| formula | space group | system | functional | remark | result | experimental value |
|---|---|---|---|---|---|---|
| Au-Ga compound AuGa | Pnma | (100)-oriented surface, 6.1 Å thick film | DFT (r2SCAN) | - | work function 4.47 eV | - |
| L12 Pd3Fe | - | Rh-on-Fe substitution, 1 out of 8 | DFT (PBEsol) | doubtful | net spin moment of the cell 31.38 μB | - |
| Ge4Si | C2/m | - | DFT (PBEsol) | - | calculated smallest direct gap 0.577 eV | Si0.2Ge0.8 (hexagonal (lonsdaleite, 2H) random alloy, P63/mmc): band gap 0.57 eV (nanostructure, 4 K, photoluminescence) |
| Hf6GaSb2 | P-62m | (10-10) surface, 19.4 Å film | r²SCAN+D3(BJ)-ATM | - | calculated band gap 0.00 eV | - |
| SbSeCl | P63mc | Te-on-Se substitution, 1 out of 18 | rVV10 | - | substitution energy 0.23 eV | - |
| 4H-GaSe | - | 2D slab, layer number N = 1 | MACE-MPA-0+D3(BJ) (machine-learned potential) | - | formation energy -0.54 eV per atom | - |
| chromium nitride (CrN) | I4/m | - | hybrid DFT (HSE06) | doubtful: it includes the strain energy of another functional's geometry | formation energy 0.16 eV per atom | CrN (Fm-3m): formation enthalpy -117 kJ/mol (298 K) |
| TiNi2Ga | P4/mmm | - | DFT (PBEsol) | - | density of states within about 0.4 eV of the Fermi level 0.796 states/eV per atom | - |
| W-Rh compound WRh3 | I4/mmm | (100)-oriented surface, 3.8 Å thick film | hybrid DFT (HSE06) | - | calculated band gap 0.00 eV | - |
| Ti3Pt2Ga | P4/mmm | Hg substituting for Ga, 1 in 4 | hybrid DFT (HSE06) | - | substitution energy 1.12 eV | - |
| Cd5SeTe4 | I-4m2 | - | Stillinger-Weber (force field) | - | volume 32.7 Å³ per atom | - |
| YScTa2Ir4Sb3P | Pm | - | DFT (PBEsol) | - | calculated band gap 0.78 eV | - |
| rubidium sodium cadmium oxide (RbNaCdO2) | C2/c | (001)-oriented surface, 7.2 Å thick film | DFT (LDA) | doubtful: it includes the strain energy of another functional's geometry | surface energy 0.66 J/m² | - |
| Pt-Pd-Cu compound PtPd2Cu | Cmcm | (001)-oriented surface, 9.6 Å thick film | hybrid DFT (HSE06) | - | work function 5.20 eV | - |
| Cd3MgSTe3 (11-20) | P3m1 | 11.1 Å thick film | DFT (PBEsol) | - | calculated band gap 1.60 eV | - |
| hafnium titanium tin sulfide (Hf2TiSnS8) | C2/m | 2D slab, 2 layers thick | optB88-vdW | - | cleavage energy 0.42 J/m² | - |
| Ca2CdAs2 | Cmc21 | (010) surface, 16.2 Å film | HSEsol | - | calculated band gap 1.20 eV | bulk Ca2CdAs2 (Cmc21): band gap 1.0 eV (UV/vis absorption) |
| CaPd4Sn2 | I4/mcm | (101) surface, 14.5 Å film | DFT (r2SCAN) | - | work function 4.09 eV | - |
| Ni2BiSbAs2 | P21 | - | MS-PBEl | - | calculated band gap 0.00 eV | - |
| TiTaNbMo6 | Fmm2 | (010) surface, 13.3 Å film | DFT (r2SCAN) | - | work function 4.61 eV | - |
| Mg2SeCl2 | P-3m1 | - | MACE-MPA-0+D3(BJ) (machine-learned potential) | - | shear modulus (Hill average) 23.87 GPa; Young's modulus (Hill average) 56.37 GPa; elastic constant C11 88.86 GPa; elastic constant C12 23.87 GPa; elastic constant C13 7.05 GPa; elastic constant C33 38.83 GPa | - |
| NaCs2AsBr6 | Fm-3m | neutral Br self-interstitial, 30-atom supercell, elemental reference states | hybrid DFT (HSE06) | doubtful: it includes the strain energy of another functional's geometry | formation energy 1.59 eV | - |
| Pd-Al compound Pd5Al6 | C2/m | neutral vacancy on the Pd sublattice (site 1 of 3), 33-atom supercell | r²SCAN+D3(BJ)-ATM | - | density of states within about 0.4 eV of the Fermi level 0.283 states/eV per atom | - |
| TaZr2SiC4 (11-20) | P3m1 | 5.1 Å thick film | DFT (r2SCAN) | - | mean distance to the nearest neighbour 2.000 Å; distance between the film's outermost nuclei 3.671 Å; shortest distance between two atoms 1.833 Å | - |
| thallium indium bromide (Tl4InBr5) | I4/m | (110)-oriented surface, 14.6 Å thick film | DFT (r2SCAN) | - | ionization energy 5.13 eV | - |
| Ba-Pd-Al compound BaPd2Al | R-3m | - | DFT (PBEsol) | - | density of states within about 0.4 eV of the Fermi level 0.471 states/eV per atom | - |
| Y4BSe2S | Cmmm | - | hybrid DFT (HSE06) | - | volume 22.3 Å³ per atom | - |
| Ti-Co-Al compound TiCo3Al2 | P4/mmm | - | TM | doubtful: it includes the strain energy of another functional's geometry | formation energy -0.55 eV per atom | - |
| calcium tin oxide (Ca9Sn3O2) | P-3m1 | Cd-on-Ca substitution (14-fold site), 1 out of 18 | DFT (LDA) | doubtful: it includes the strain energy of another functional's geometry | substitution energy 2.05 eV | - |
| tin zirconium oxide (SnZrO3) | R-3 | 2D slab, layer number N = 1 | GW (G0W0@r²SCAN) | - | calculated band gap 5.63 eV | - |
| Cu2MgSiSe4 | Pmn21 | Fe-on-Mg substitution, 1 out of 8 | DFT (PBEsol) | - | net spin moment of the cell 4 μB; largest spin moment on one atom 3.069 μB | - |
| Mg-Rh-Pt-In compound Mg3RhPt2In3 | P-62m | - | PET-OMat-S (machine-learned potential) | - | formation energy -0.52 eV per atom | - |